Within r2SCAN+rVV10, HfSi2C2Sn [Imm2, orthorhombic] (at the lattice parameters of GeSi2C2Sn) is found to have a calculated band gap of 0.00 eV.
TaYO4 [P2_1, monoclinic] (+1% isotropic strain within the (010) plane) was studied in HSE06@PBE, where its calculated band gap equals 5.11 eV. Measurements on unstrained TaYO4 (phase not stated) find an optical gap of 5.2 eV (luminescence excitation spectrum).
Within PBEsol, Cd2SSe [P-4m2, tetragonal] (shear strain of +3.6% between the [100] and [001] directions) is found to have a calculated band gap of 0.63 eV.
Within GW (G0W0 from PBE), MoSSe [P-6m2, hexagonal] (+1.5% equibiaxial strain in (0001), other strain components zero) is found to have a calculated band gap of 0.84 eV. As measured, MoSSe (P3m1) has an optical gap of 1.68 eV (film, 1 layer, photoluminescence).